Calculated properties

formula	space group	case	method	result	experimental value
KLiO (potassium lithium oxide)	Cmce, no. 64	+1.5% shear strain between [100] and [010]	DFT-r2SCAN	strain energy 0.021 meV per atom; shearing stress (τ) 0.050 GPa	-
BaCu₄As₂ (barium copper arsenide)	Cmmm, no. 65	+1.2% biaxial strain in the (100) plane	DFT-PBEsol	atomic volume 18 A^3/atom	unstrained BaCu4As2 (R-3m): volume = 18.09 Å³/atom (diffraction)